DFT results

## FeSe (space group P63mc)
rev-vdW-DF2 results
cell volume per atom: 16.2 Å3/atom
experiment: FeSe (P4/nmm): volume 19.65 Å³/atom (293 K, diffraction)

## K2Al2SO3 (space group R-3m, No. 166)
DFT (PBE) results
cell volume per atom: 20.3 Å3/atom

## MgZnO2 (space group R-3m), +0.5% uniaxial strain along [11-20]
rigid-ion Morse (force field) results
cell volume per atom: 9.3 Å3/atom

## BaAgAs (space group P63/mmc, No. 194), +0.75% strain applied along the [0001] axis
DFT (PBE) results
cell volume per atom: 28.6 Å3/atom
experiment: unstrained BaAgAs (P63/mmc): volume 27.32 Å³/atom (diffraction)

## ordered Rb0.5Li0.5TaO3 (space group R3m, No. 160)
DFT (PBEsol) results
cell volume per atom: 12.8 Å3/atom

## ordered Si0.5Ge0.5 (space group P3m1, No. 156), -0.5% strain applied along the [1-100] axis
Tersoff (force field) results
cell volume per atom: 21.2 Å3/atom

## ordered ZnS0.2Se0.8 (space group I-4m2, No. 119)
WC results
cell volume per atom: 22.3 Å3/atom

## Zn2PCl (space group P3m1, No. 156)
PBE+D3(BJ) results
cell volume per atom: 22.1 Å3/atom

## dizirconium silicide (Zr2Si) (space group I4/mcm, No. 140)
DFT (PBE) results
cell volume per atom: 19.4 Å3/atom
experiment: volume 19.29 Å³/atom (diffraction)

## Al2AsN (space group Cm, No. 8), (010) biaxial strain, ε = -0.5%
SevenNet-l3i5 (machine-learned potential) results
cell volume per atom: 15.8 Å3/atom

## manganese(IV) oxide (MnO2) (space group P42nm, No. 102)
MACE-MPA-0 (machine-learned potential) results
cell volume per atom: 9.8 Å3/atom
experiment: MnO2 (P42/mnm): volume 9.26 Å³/atom (diffraction)

## Ti2VWSi8 (space group C222)
PET-MAD-S 1.6 (machine-learned potential) results
cell volume per atom: 13.3 Å3/atom

## Sc2Ni21B6 (space group Fm-3m)
DFT (PBE) results
cell volume per atom: 10.1 Å3/atom
experiment: volume 10.25 Å³/atom (293 K, diffraction)

## CaTl2Si2 (space group P4mm, No. 99)
DFT (PBEsol) results
cell volume per atom: 28.5 Å3/atom

## Mo3VSe8 (space group Pmm2, No. 25)
optB88-vdW results
cell volume per atom: 21.3 Å3/atom

## Al2Ga2PSb3 (space group Amm2), at 1.5 GPa
PW91 results
cell volume per atom: 27.3 Å3/atom